| Compound | Space group | experiment | Functional | Remark | Result |
|---|---|---|---|---|---|
| AuCuDy$_2$ | Fm$\bar{3}$m | - | PET-OMat-S (machine-learned potential) | - | shear modulus (Hill average) 27.75 GPa; Young's modulus (Hill average) 74.32 GPa; elastic constant C11 106.7 GPa; elastic constant C12 62.14 GPa; elastic constant C44 32.14 GPa; Poisson's ratio (Hill average) 0.339 |
| InRh$_2$Y$_2$ | Immm | - | PET-OMat-S (machine-learned potential) | - | shear modulus (Hill average) 30.22 GPa; Young's modulus (Hill average) 82.20 GPa; Poisson's ratio (Hill average) 0.360; longitudinal speed of sound in a polycrystal 4.250 km/s; transverse speed of sound in a polycrystal 1.987 km/s; elastic Debye temperature 239.0 K |
| AuCuGa$_2$Se$_2$Te$_2$ | C2 | - | SOGGA | - | shear modulus (Hill average) 21.38 GPa; Young's modulus (Hill average) 57.63 GPa; highest zone-centre vibration of the computed cell 238.5 cm⁻¹; energy of mixing from AuCuGa2Te4 and AuCuGa2Se4 in the I-42m structure 8.797 meV/atom; Poisson's ratio (Hill average) 0.348; longitudinal speed of sound in a polycrystal 3.688 km/s |
| BiBr$_3$Cl$_3$HgRb | P1 | - | MACE-MPA-0 (machine-learned potential) | - | shear modulus (Hill average) 3.48 GPa; Young's modulus (Hill average) 8.71 GPa; highest zone-centre vibration of the computed cell 235.4 cm⁻¹; energy of mixing from RbHgBiBr6 and RbHgBiCl6 in the P312 structure -2.599 meV/atom; Poisson's ratio (Hill average) 0.253; longitudinal speed of sound in a polycrystal 1.630 km/s |
| BeS$_4$SeZn$_4$ | Imm2 | - | PET-OMat-S (machine-learned potential) | - | shear modulus (Hill average) 35.18 GPa; Young's modulus (Hill average) 90.38 GPa; Poisson's ratio (Hill average) 0.285; longitudinal speed of sound in a polycrystal 5.374 km/s; transverse speed of sound in a polycrystal 2.949 km/s; elastic Debye temperature 362.9 K |
| Ba2ZnAl7 | P-4m2 | - | SevenNet-0 (machine-learned potential) | - | shear modulus (Hill average) 11.72 GPa; Young's modulus (Hill average) 32.27 GPa; elastic constant C11 64.39 GPa; elastic constant C12 22.82 GPa; elastic constant C13 38.30 GPa; elastic constant C33 70.48 GPa |
| CoMnSi$_4$ | P4/mmm | - | MACE-MPA-0 (machine-learned potential) | - | shear modulus (Hill average) 89.79 GPa; Young's modulus (Hill average) 228.9 GPa; elastic constant C11 238.5 GPa; elastic constant C12 111.4 GPa; elastic constant C13 127.9 GPa; elastic constant C33 338.8 GPa |
| Ge$_2$SiTi$_3$W$_3$ | P$\bar{6}$2m | - | MACE-MPA-0 (machine-learned potential) | - | shear modulus (Hill average) 90.37 GPa; Young's modulus (Hill average) 236.2 GPa; elastic constant C11 316.1 GPa; elastic constant C12 152.7 GPa; elastic constant C13 145.9 GPa; elastic constant C33 310.6 GPa |
| AsMoSb | Cmc2$_1$ | - | GGA-PBEsol | - | shear modulus (Hill average) 79.29 GPa; Young's modulus (Hill average) 198.8 GPa; Poisson's ratio (Hill average) 0.253; longitudinal speed of sound in a polycrystal 5.300 km/s; transverse speed of sound in a polycrystal 3.047 km/s; elastic Debye temperature 377.8 K |
| ordered Mg$_{0.75}$Cd$_{0.25}$O | Cmmm | - | GGA-PBEsol | - | shear modulus (Hill average) 92.06 GPa; Young's modulus (Hill average) 230.3 GPa; Poisson's ratio (Hill average) 0.251; longitudinal speed of sound in a polycrystal 7.452 km/s; transverse speed of sound in a polycrystal 4.296 km/s |
| ordered BeSe$_{0.4}$Te$_{0.6}$ | I$\bar{4}$m2 | - | PET-OMat-S (machine-learned potential) | - | shear modulus (Hill average) 42.89 GPa; Young's modulus (Hill average) 104.3 GPa; elastic constant C11 125.2 GPa; elastic constant C12 18.70 GPa; elastic constant C13 40.20 GPa; elastic constant C33 102.8 GPa |
| PbSi2Ge3 | Imm2 | - | PET-OMAD-S (machine-learned potential) | - | shear modulus (Hill average) 28.90 GPa; Young's modulus (Hill average) 74.61 GPa; Poisson's ratio (Hill average) 0.291; longitudinal speed of sound in a polycrystal 4.211 km/s; transverse speed of sound in a polycrystal 2.287 km/s; elastic Debye temperature 263.0 K |
| CHfN$_3$Zr$_3$ | P3m1 | - | SevenNet-l3i5 (machine-learned potential) | - | shear modulus (Hill average) 121.1 GPa; Young's modulus (Hill average) 311.9 GPa; elastic constant C11 419.9 GPa; elastic constant C12 167.1 GPa; elastic constant C13 142.3 GPa; elastic constant C33 455.7 GPa |
| B$_2$CuMo$_2$ | Immm | - | MACE-MPA-0 (machine-learned potential) | - | shear modulus (Hill average) 151.0 GPa; Young's modulus (Hill average) 387.8 GPa; Poisson's ratio (Hill average) 0.284; longitudinal speed of sound in a polycrystal 7.602 km/s; transverse speed of sound in a polycrystal 4.172 km/s; elastic Debye temperature 630.2 K |
| Al$_3$CoIr$_2$Ti$_3$ | P$\bar{6}$2m | - | SevenNet-l3i5 (machine-learned potential) | - | shear modulus (Hill average) 51.73 GPa; Young's modulus (Hill average) 143.0 GPa; elastic constant C11 299.0 GPa; elastic constant C12 198.3 GPa; elastic constant C13 157.0 GPa; elastic constant C33 229.2 GPa |
| Ba$_6$MoO$_{12}$W | R$\bar{3}$ | - | GGA-PBEsol | - | shear modulus (Hill average) 23.31 GPa; Young's modulus (Hill average) 64.30 GPa; elastic constant C11 130.2 GPa; elastic constant C12 67.04 GPa; elastic constant C13 71.89 GPa; elastic constant C33 116.0 GPa |
| scheelite-type yttrium vanadate | I4$_1$/a | YVO4 (I41/amd): Young's modulus = 133 GPa | r²SCAN | - | shear modulus (Hill average) 64.65 GPa; Young's modulus (Hill average) 170.3 GPa; elastic constant C11 257.1 GPa; elastic constant C12 127.7 GPa; elastic constant C13 103.1 GPa; elastic constant C33 223.7 GPa |
| PdPtTe$_4$ | P$\bar{3}$m1 | - | GGA-PBEsol | - | shear modulus (Hill average) 33.39 GPa; Young's modulus (Hill average) 85.78 GPa; elastic constant C11 141.6 GPa; elastic constant C12 51.73 GPa; elastic constant C13 43.15 GPa; elastic constant C33 73.27 GPa |
| PtRh | Pmmn | - | PET-OMAD-S (machine-learned potential) | - | shear modulus (Hill average) 124.1 GPa; Young's modulus (Hill average) 324.1 GPa; Poisson's ratio (Hill average) 0.306; longitudinal speed of sound in a polycrystal 5.048 km/s; transverse speed of sound in a polycrystal 2.670 km/s; elastic Debye temperature 366.8 K |
| MgY3N | Pm-3m | - | PET-MAD-S 1.6 (machine-learned potential) | - | shear modulus (Hill average) 52.47 GPa; Young's modulus (Hill average) 127.3 GPa; elastic constant C11 134.5 GPa; elastic constant C12 43.51 GPa; elastic constant C44 57.70 GPa; Poisson's ratio (Hill average) 0.213 |
| Ba2CrTeO6 | Fm-3m | - | GGA-PBEsol | doubtful | shear modulus (Hill average) 81.58 GPa; Young's modulus (Hill average) 206.7 GPa; Poisson's ratio (Hill average) 0.267; longitudinal speed of sound in a polycrystal 6.158 km/s; transverse speed of sound in a polycrystal 3.473 km/s; elastic Debye temperature 482.9 K |
| C$_2$N$_3$Ti$_5$ | P$\bar{6}$m2 | C2N3Ti5 (alloy, Fm-3m): Young's modulus = 459 GPa (298 K, sound velocity); TiC0.40N0.60 (rocksalt (B1), Fm-3m): shear modulus = 200 GPa (ceramic, 300 K, surface Brillouin scattering) | PET-OMat-S (machine-learned potential) | - | shear modulus (Hill average) 100.0 GPa; Young's modulus (Hill average) 262.7 GPa; elastic constant C11 432.5 GPa; elastic constant C12 128.6 GPa; elastic constant C13 83.54 GPa; elastic constant C33 678.2 GPa |
| GeLaNi$_4$ | Cmmm | - | PET-OMat-S (machine-learned potential) | - | shear modulus (Hill average) 49.03 GPa; Young's modulus (Hill average) 130.5 GPa; Poisson's ratio (Hill average) 0.330; longitudinal speed of sound in a polycrystal 4.817 km/s; transverse speed of sound in a polycrystal 2.424 km/s; elastic Debye temperature 329.6 K |
| AgSbS3 | Cmcm | - | GGA-PBEsol | - | shear modulus (Hill average) 17.30 GPa; Young's modulus (Hill average) 47.49 GPa; highest zone-centre vibration of the computed cell 442.6 cm⁻¹; Poisson's ratio (Hill average) 0.373; longitudinal speed of sound in a polycrystal 4.079 km/s; transverse speed of sound in a polycrystal 1.836 km/s |